At the DFT-PBEsol level, a MgYPd(001) slab (No. 62) (17.1 Å thick film) shows a surface formation energy of 1.26 J/m^2.
At the DFT-PBEsol level, ordered Mg₀.₄Zn₀.₆Se₀.₄Te₀.₆ (No. 160) shows a hole conductivity effective mass (directional harmonic mean) of 0.278 m_0.
According to HSEsol, a substitutional bismuth impurity at the germanium site (Bi_{Ge}) in Ni₉Ge₂As (No. 123) (1 out of 8) (remark: doubtful: the average over energy may be far from the value at the Fermi level itself, and can even change the other way) has a density of states within about 0.4 eV of the Fermi energy of 0.328 states/eV per atom.
According to DFT-PBEsol, Cs₂SrZn₂Se₄ (No. 12) has a formation energy per atom of -1.20 eV atom⁻¹.
At the HSE12s level, an AuCu₂Zn(110) slab (No. 25) (8.7 Å thick film) (remark: doubtful) shows a density of states within about 0.2 eV of the Fermi energy of 0.267 states/eV per atom.
At the MS1 level, a (110)-cut slab of CoGaGe (thickness t ≈ 10 Å (ordered-cell indices)) shows a calculated energy gap of 0.00 eV.
According to optB86b-vdW, ScTaFe₄ (No. 216) has a density of states within about 0.4 eV of the Fermi energy of 0.950 states/eV per atom, a degree of spin polarisation around EF of -9.11 % and a maximum spin magnetic moment on a single atom of 1.825 μB. When ScTaFe4 (alloy, P63/mmc) is measured, the ordered moment is 0.32 μB (for Fe, 1.5 K, neutron powder diffraction).
According to SCAN+rVV10, a Sc₄N₂Se₃(010) slab (No. 12) (7.3 Å thick film) has an ionisation energy of 5.06 eV.
At the BEEF-vdW level, a Mg₅Rh₆Te(010) slab (No. 65) (6.6 Å thick film) shows a WF of 4.40 eV.
According to DFT-r2SCAN, Ta4W3Ru (Pmmm) has a density of states within about 0.4 eV of the Fermi energy of 0.472 states/eV per atom.
At the PET-OMat-S+D3(BJ) (machine-learned potential) level, TiSi₂C₃ (No. 44) shows a volume of 11.2 A^3/atom.
At the DFT-HSE06 level, a SrGaSiH(112̄0) slab (No. 156) (6.2 Å thick film) shows a calculated energy gap of 0.00 eV.